Calculated properties

compound, symmetry, case, functional, remark, result, measured
YAuGe, P63mc, -, PBE0, -, T_Debye 296 K, "Debye temperature 289 K (calorimetric, T^3 term of the low-temperature specific heat)"
potassium lead chloride, P21/c, -, r2SCAN+rVV10, it relaxed far from the starting structure, length of lattice vector a 8.810 Å; unit-cell edge length b 7.871 Å; c-axis length 12.409 Å; angle β between lattice vectors a and c 89.98 deg, -
L12 Mn3Ir, Pm-3m, -, r2SCAN+D3, -, magnetic moment per atom 0.92 μB/atom, -
γ'-molybdenum monocarbide, -, -, RPBE, -, B_0 323 GPa, -
tetragonal barium tungstate, -, -, "r2SCAN, harmonic", without LO-TO splitting, highest Γ-point phonon frequency 938 cm^-1, "highest zone-centre phonon 926 cm⁻¹ (scheelite, single crystal, 300 K, Raman scattering)"
Rb3Nb2AsSe11, Cc, -, HSE06 hybrid DFT, -, formation energy per atom -0.84 eV atom⁻¹, -
wolframite-type magnesium tungsten oxide, -, -, HSEsol, -, computed E_g 4.96 eV, "band gap 4.06 eV (wolframite, direct, optical absorption)"
NaCeP2Se6, P21/c, -, DFT (PBEsol), -, formation energy per atom -0.72 eV atom⁻¹, -
HoFeO3, Pnma, -, HSE06+D3, 4f levels left out, computed smallest direct gap 3.63 eV, "band gap 2.07 eV (orthorhombic GdFeO3-type perovskite, powder, 300 K, UV-Vis-NIR absorption)"
cubic nickel monoxide, -, -, rev-vdW-DF2, without LO-TO splitting, highest Γ-point phonon frequency 353 cm^-1, "highest zone-centre phonon 399 cm⁻¹ (at room temperature, by infrared reflectivity, on a single crystal)"
B2 ScRu, -, -, LAK, -, atomic volume 17.0 Å3/atom, volume 16.43 Å³/atom (diffraction)
LaOs4Sb12, Im-3, -, optB88-vdW, -, magnetic moment per atom 0.00 μB/atom, -
Pr2Te4O11, C2/c, -, revPBE, -, atomic volume 17.5 Å3/atom, volume 14.89 Å³/atom (diffraction)
cadmium silicon phosphide chalcopyrite, -, r²SCAN-relaxed geometry, G0W0@r2SCAN, -, computed smallest direct gap 2.17 eV, smallest direct gap 2.65 eV (298 K)
wurtzite ZnO, P63mc, on the r2SCAN structure, HSE06 hybrid DFT, -, computed E_g 2.53 eV, band gap 3.25 eV
Ba3ZnSb2O9, P63/mmc, -, revPBE+D3, -, electronic dielectric constant 4.33, -